First-principles data

According to TASK, Mg₃SnSe₂Te₂ in No. 160 (-2.4% (11-20) biaxial strain) has a computed smallest direct gap of 2.181 eV.
At the evGW0@r2SCAN level, N in No. 167 (remark: doubtful: the pseudopotential, basis or grid may have caused an error) shows a computed smallest direct gap of 14.55 eV. When N2 (Pa-3) is measured, the optical gap is 8.5 eV (film, 6 K, VUV absorption).
At the mBJ level, NaBaHgSb in F-43m shows a computed smallest direct gap of 1.430 eV.
At the GW (G₀W₀@HSE06) level, AgGaS₂ in No. 156 (-1.5% uniaxial strain parallel to [11-20]) shows a computed smallest direct gap of 1.901 eV. When unstrained AgGaS2 (I-42d) is measured, the band gap is 2.76 eV (298 K).